Crystal & Symmetry & System & Method & Remark & Highest Γ-point phonon frequency [1/cm] & experimental value \\
\hline
monoclinic PdV2O6 & C2/m & - & MACE-MPA-0 (machine-learned potential) & without LO-TO splitting & 926 & - \\
Gd2Co2Si5Ge & Amm2 & - & DFT (PBEsol) & without LO-TO splitting & 435 & - \\
orthorhombic La2InGa3Al4 & Amm2 & - & r2SCAN meta-GGA & without LO-TO splitting & 287 & - \\
rhombohedral InAl3N3As & R3m & +0.75% isotropic strain within the (0001) plane & MACE-MPA-0 (machine-learned potential) & without LO-TO splitting & 711 & - \\
trigonal TaRe3S4Se4 & P3m1 & - & rVV10 & without LO-TO splitting & 379 & - \\
rhombohedral Cd3Hg2S5 & R3m & - & Stillinger-Weber (force field) & without LO-TO splitting & 378 & - \\
tetragonal lithium gallium disulfide & I-42d & in the unit cell of LiInS2 & DFT (PBEsol) & without LO-TO splitting & 312 & - \\
Zr3TaC2N2 & R-3m & -3% biaxial strain in the (0001) plane & DFT (PBEsol) & without LO-TO splitting & 675 & - \\
cubic Rb2SeCl6 & Fm-3m & - & DFT (PBEsol) & without LO-TO splitting & 283 & - \\
Heusler TiFe2Sn & Fm-3m & - & DFT-LDA & without LO-TO splitting & 277 & - \\
rhombohedral NaKH2 & R3m & - & MACE-MPA-0+D3(BJ) (machine-learned potential) & without LO-TO splitting & 931 & - \\
cubic ScRhNiCd & F-43m & - & HISS & without LO-TO splitting & 228 & - \\
orthorhombic IrPdSi2 & Pmc2_1 & - & DFT (PBEsol) & without LO-TO splitting & 423 & - \\
orthorhombic Sr2ZnSbAs & Cmc2_1 & - & DFT (PBEsol) & without LO-TO splitting & 221 & - \\
tetragonal BaAg2Sn2 & I4/mmm & -1.5% isotropic strain within the (100) plane & r2SCAN meta-GGA & without LO-TO splitting & 161 & - \\
tetragonal Mg2ZnO3 & I4/mmm & external pressure of 4 GPa & DFT (PBEsol) & without LO-TO splitting & 570 & - \\
rhombohedral ZnHg3Se4 & R3m & - & r2SCAN meta-GGA & without LO-TO splitting & 215 & - \\
fluorite cadmium difluoride & Fm-3m & - & DFT (PBEsol) & without LO-TO splitting & 301 & highest zone-centre phonon = 315 cm⁻¹ (300 K, Raman scattering) \\
monoclinic BaSr2Cd2O5 & C2/m & - & MACE-MPA-0+D3(BJ) (machine-learned potential) & without LO-TO splitting & 412 & - \\
monoclinic NiP2 & C2/c & +3% biaxial strain in the (010) plane & GAM & without LO-TO splitting & 457 & - \\
monoclinic Cu2CdSnSeTe3 & Cm & under uniaxial strain of +3% in the [010] direction, other dimensions fixed & r2SCAN meta-GGA & without LO-TO splitting & 197 & - \\
orthorhombic LiGaSeS & I2_12_12_1 & +1.5% isotropic strain within the (001) plane & DFT (PBEsol) & without LO-TO splitting & 355 & - \\
orthorhombic Mo4Pt3Cu & Cmm2 & - & PET-OMat-S (machine-learned potential) & without LO-TO splitting & 221 & - \\
orthorhombic In2Al3As3P2 & Imm2 & external pressure of 2 GPa & r2SCAN meta-GGA & without LO-TO splitting & 430 & - \\
trigonal InGa3AsSb3 & P3m1 & - & r2SCAN meta-GGA & without LO-TO splitting & 246 & - \\
tetragonal MgSc2Ga & P4/mmm & - & r2SCAN meta-GGA & without LO-TO splitting & 306 & - \\
tetragonal Ag2BiGaSe4 & I-4 & - & HSE06 hybrid DFT & without LO-TO splitting & 224 & - \\
PbSi4C & Imm2 & - & r2SCAN meta-GGA & doubtful: the k-mesh, or the interpolation on it, may be too coarse; without LO-TO splitting & 622 & - \\
tetragonal CaCoAlSi2 & I-4m2 & - & DFT (PBEsol) & without LO-TO splitting & 438 & - \\
half-Heusler ZrRuTe & - & uniaxial strain ε = +2.4% along [111] & DFT (PBEsol) & without LO-TO splitting & 214 & - \\
HgGeS & P3m1 & -2.4% biaxial strain in the (0001) plane & rVV10 & without LO-TO splitting & 358 & - \\
Cd3SSeTe & Cm & - & DFT (PBEsol) & without LO-TO splitting & 266 & - \\